First-principles data

Calculations on AuRh$_{7}$ (space group Fm-3m) (under uniaxial strain of +1.2% in the [110] direction) with r2SCAN+rVV10 yield a mean atomic volume of 14.1 Å³ per atom.

With DFT-r2SCAN, we obtain for B$_{2}$Al$_{5}$P$_{7}$ (space group R3m) a mean atomic volume of 18.0 Å³ per atom.

Calculations on C12H10Cl2HgN2O4 (space group P-1) (at 1 GPa) with r2SCAN+D3(BJ) yield a mean atomic volume of 10.4 Å³ per atom. When C12H10Cl2HgN2O4 (P-1) at ambient pressure is measured, the volume is 11.63 Å³/atom (298 K, diffraction).

Calculations on In$_{2}$SnSe (space group Pmm2) with DFT-r2SCAN yield a mean atomic volume of 33.2 Å³ per atom.

Calculations on MgGaSiN$_{3}$ (space group Cc) with DFT-r2SCAN yield a mean atomic volume of 10.9 Å³ per atom.

With PET-OMAD-S (machine-learned potential), we obtain for SrRh$_{6}$Sn$_{3}$P (space group P-6m2) a mean atomic volume of 17.0 Å³ per atom.

Calculations on NaScAg$_{2}$Cl$_{6}$ (space group R3) (at 6 gigapascals) with DFT-HSE06 yield a mean atomic volume of 21.3 Å³ per atom.

Calculations on BaSr$_{2}$Mg$_{3}$O$_{6}$ (space group C2) with DFT-PBEsol yield a mean atomic volume of 15.7 Å³ per atom.

Calculations on BaSrCa2Zn4Sn4 (space group C2/m) with DFT-r2SCAN yield a mean atomic volume of 27.3 Å³ per atom.

With DFT-r2SCAN, we obtain for PtPdIn$_{4}$ (space group P4/mmm) a mean atomic volume of 21.9 Å³ per atom.

With MACE-MPA-0 (machine-learned potential), we obtain for Ti3InO (space group Cmcm) a mean atomic volume of 14.8 Å³ per atom.

With MS-B86bl, we obtain for Sr$_{4}$SO$_{3}$ (space group P-43m) a mean atomic volume of 25.7 Å³ per atom.